| Compound | Space group | Case | lab value | Method | Remark | Result |
|---|---|---|---|---|---|---|
| Te2 Zr1 | #166 | P = 3 GPa | - | r2SCAN+D3(BJ) | without LO-TO splitting | maximum zone-center phonon frequency (no LO-TO splitting) 229 cm⁻¹ |
| C1 W1 | #63 | - | C1 W1 (P-6m2): volume = 10.38 Å³/atom (300 K, diffraction) | DFT (r2SCAN) | - | volume 11.4 A^3/atom |
| Al1 In1 N2 Ti6 | #225 | - | - | LDA (VWN) | - | theoretical VBM–CBM gap 0.00 eV |
| Al1 Pd3 | #221 | - | - | DFT (LDA) | - | frequency of the lowest Γ-point optical mode (negative values denote imaginary frequencies) 131.3 cm⁻¹ |
| Ca3 F2 Sn1 | #63 | - | - | DFT (PBEsol) | doubtful | directionally averaged hole effective mass (harmonic mean) 0.972 mₑ |
| Ba1 Ca1 Sr2 Te4 | #10 | - | - | DFT (r2SCAN) | - | unit-cell edge length a 8.236 Å; lattice constant b 4.757 Å; c 8.242 Å; ρ_calc 4.707 g/cm³; mean nearest-neighbour distance 3.335 Å; angle between the a and c axes of the conventional cell 109.4 ° |
| Ru2Si3 | I4/mmm | - | - | MACE-MPA-0 (machine-learned potential) | without LO-TO splitting | maximum zone-center phonon frequency (no LO-TO splitting) 343 cm⁻¹ |
| Sb2 Se1 Zn1 | #160 | keeping the ZnSb2Te lattice | - | PET-OMAD-S+D3(BJ) (machine-learned potential) | - | frequency of the lowest Γ-point optical mode (negative values denote imaginary frequencies) 33.26 cm⁻¹ |